{"compound": "indium selenide (In4Se3)", "space_group": "No. 58", "system": "(1 1 0)-oriented surface, slab thickness = 9.3 Å", "method": "TPSS", "calculated minimum vertical band gap [eV]": 0.305, "expt.": "bulk In4Se3 (Pnnm): band gap 0.65 eV (approximate)"}
{"compound": "BiSbSeTe2", "space_group": "No. 12", "system": "two-dimensional (2D) nanosheet, 2 layers thick", "method": "PBE0@PBE", "calculated minimum vertical band gap [eV]": 1.230}
{"compound": "Li3Ga2AlO6", "space_group": "C2/m", "system": "(100) surface, 4.3 Å film", "method": "HSE06@PBE", "calculated minimum vertical band gap [eV]": 3.923}
{"compound": "magnesium cadmium zinc oxide (Mg2CdZnO4)", "space_group": "No. 160", "system": "(11-20)-oriented surface, slab thickness = 4.7 Å", "method": "DFT (PBE)", "calculated minimum vertical band gap [eV]": 1.209}
{"compound": "δ-GaSe", "space_group": "No. 186", "system": "two-dimensional (2D) nanosheet, 4 layers thick", "method": "r2SCAN+D4", "calculated minimum vertical band gap [eV]": 1.565, "expt.": "GaSe (P63mc): band gap 3.5 eV (film, 1 layer, 77 K, scanning tunnelling spectroscopy)"}
{"compound": "Cd5MgS5Se", "space_group": "No. 157", "method": "HSE06@PBE", "calculated minimum vertical band gap [eV]": 2.230}
{"compound": "magnesium cadmium selenide (MgCdSe2)", "space_group": "No. 31", "system": "(1 0 0)-oriented surface, slab thickness = 8.5 Å", "method": "HSE06@PBE", "calculated minimum vertical band gap [eV]": 2.872}
{"compound": "3C-SiC", "space_group": "No. 216", "method": "RPBE+D3", "calculated minimum vertical band gap [eV]": 4.543, "expt.": "smallest direct gap 6.0 eV (cubic, 300 K)"}
{"compound": "Sn2SSe", "space_group": "No. 31", "system": "(1 0 0)-oriented surface, slab thickness = 6.2 Å", "method": "hybrid DFT (HSE06)", "calculated minimum vertical band gap [eV]": 1.382}
{"compound": "Sn2SeTe", "space_group": "No. 12", "method": "HSE06@PBE", "calculated minimum vertical band gap [eV]": 0.575}
{"compound": "cubic Mg2Ge", "system": "(1 1 1)-oriented surface, slab thickness = 11.0 Å", "method": "HSE06@PBE", "calculated minimum vertical band gap [eV]": 1.349, "expt.": "bulk Mg2Ge (antifluorite, Fm-3m): smallest direct gap 1.64 eV (E0 transition at k = 0, tentative assignment, electroreflectance)"}
{"compound": "B2NP", "space_group": "No. 156", "system": "(11-20)-oriented surface, slab thickness = 4.3 Å", "method": "DFT (PBEsol)", "remark": "doubtful: the gap is so narrow that the bands may be crossed or inverted", "calculated minimum vertical band gap [eV]": 0.640}
{"compound": "zinc-blende SiGe", "space_group": "F-43m", "system": "(110) surface, 7.9 Å film, hydrogen-capped", "method": "HSEsol", "calculated minimum vertical band gap [eV]": 1.828}
{"compound": "Ge2Sc2S5", "space_group": "No. 164", "system": "two-dimensional (2D) nanosheet, 2 layers thick", "method": "hybrid DFT (HSE06)", "calculated minimum vertical band gap [eV]": 1.407}
{"compound": "wurtzite InP", "space_group": "P63mc", "system": "(10-10) surface, 14.2 Å film", "method": "HSE06@PBE", "calculated minimum vertical band gap [eV]": 1.732, "expt.": "InP (P63mc): band gap 1.42 eV (nanostructure, 300 K, photoluminescence)"}
{"compound": "scandium aluminum nitride (ScAlN2)", "space_group": "No. 123", "system": "(1 1 0)-oriented surface, slab thickness = 4.3 Å", "method": "HSEsol", "calculated minimum vertical band gap [eV]": 2.101}
{"compound": "Al5PAs4", "space_group": "No. 8", "system": "(0 1 0)-oriented surface, slab thickness = 8.0 Å", "method": "PBEsol+D3", "calculated minimum vertical band gap [eV]": 1.348}
{"compound": "Ga2AlP2As", "space_group": "No. 119", "method": "HSE06@PBE", "calculated minimum vertical band gap [eV]": 2.243}
{"compound": "rock-salt SnTe", "space_group": "No. 225", "system": "(0 0 1)-oriented surface, slab thickness = 18.9 Å", "method": "HSEsol", "remark": "doubtful: the step to a band edge, which was taken from another method's bands, may not hold here", "calculated minimum vertical band gap [eV]": 0.447, "expt.": "bulk SnTe (NaCl type, Fm-3m): band gap 0.3 eV"}
{"compound": "cubic InN", "system": "(1 1 0)-oriented surface, slab thickness = 3.6 Å", "method": "hybrid DFT (HSE06)", "calculated minimum vertical band gap [eV]": 2.017, "expt.": "bulk InN (zincblende, F-43m): band gap 0.61 eV (direct)"}
{"compound": "B3 AlP", "system": "(1 1 0)-oriented surface, slab thickness = 5.8 Å", "method": "DFT (LDA)", "calculated minimum vertical band gap [eV]": 0.471, "expt.": "bulk AlP (F-43m): smallest direct gap 3.62 eV"}
{"compound": "yttrium scandium nitride (YScN2)", "space_group": "No. 123", "system": "(1 1 0)-oriented surface, slab thickness = 7.0 Å", "method": "hybrid DFT (HSE06)", "calculated minimum vertical band gap [eV]": 1.101}
{"compound": "Pb5S3SeTe", "space_group": "No. 160", "system": "(11-20)-oriented surface, slab thickness = 4.3 Å", "method": "DFT (PBEsol)", "calculated minimum vertical band gap [eV]": 1.587}
{"compound": "rock-salt NaCl", "system": "(1 1 0)-oriented surface, slab thickness = 12.1 Å", "method": "HSE06@PBE", "calculated minimum vertical band gap [eV]": 5.592, "expt.": "bulk NaCl (Fm-3m): band gap 8.5 eV"}